Sn2S3Se (C2/m), sheet, 1 layer by TPSS → ionization potential 6.27 eV
chalcopyrite CuAlS₂ (I4̄2d, no. 122) by PET-OMAD-S (machine-learned potential) → volume 18.0 Å³ per atom [experiment: volume = 18.57 Å³/atom (diffraction)]